Calculations on MnFeNi2 in Imm2 (-0.5% biaxial strain in the (100) plane) with MEAM (force field) yield an atomic volume of 11.6 Å³/atom.

Calculations on L10 MnNi with DFT (PBE) (remark: doubtful: the run may have ended in a false, metastable or unconverged electronic or spin state) yield an atomic volume of 11.7 Å³/atom. Measurements on it find a volume of 11.89 Å³/atom (diffraction).

Calculations on hcp Ru in P63/mmc (+1% biaxial strain in the (0001) plane) with DFT (PBEsol) yield an atomic volume of 13.5 Å³/atom. Measurements on unstrained Ru (P63/mmc) find a volume of 13.55 Å³/atom (diffraction).

Calculations on WMoS4 in P-3m1 with rev-vdW-DF2 yield an atomic volume of 17.9 Å³/atom.